First-principles data

D03 trimanganese silicide by PET-OMat-S (machine-learned potential) -> volume 11.1 Å³/atom; vs lab value: volume 11.71 Å³/atom (diffraction)
ScAlInGaO6 (No. 146) by vdW-DF -> volume 11.3 Å³/atom
cesium thallium antimonide Cs2TlSb (No. 44) by HSE06 -> volume 46.6 Å³/atom
copper mercury aluminum sulfide CuHg2AlS4 (No. 82) by LDA -> volume 20.8 Å³/atom
CPb3 (Pmmn) by PET-OMat-S (machine-learned potential) -> volume 29.9 Å³/atom
Ba-Ag-Ga compound BaAg2Ga3 (No. 191) by HSE12s -> volume 21.9 Å³/atom
Zn-Cd-In-Ga compound Zn2CdInGa2 (No. 99) by r²SCAN+D3(BJ)-ATM -> volume 18.8 Å³/atom
Sc-Ti-Co-Ni compound ScTi3Co4Ni4 (No. 8) by PBEsol -> volume 12.2 Å³/atom
Ta-Cr-Mo compound TaCrMo4 (No. 10) by PET-OMat-S (machine-learned potential) -> volume 15.5 Å³/atom
CdHg3SeS3 (No. 160) by r2SCAN -> volume 26.8 Å³/atom
lead indium oxide PbIn2O4 (No. 12) by r2SCAN -> volume 16.1 Å³/atom
RbSnCl2I (P21/m) by PET-MAD-S 1.6 (machine-learned potential) -> volume 36.9 Å³/atom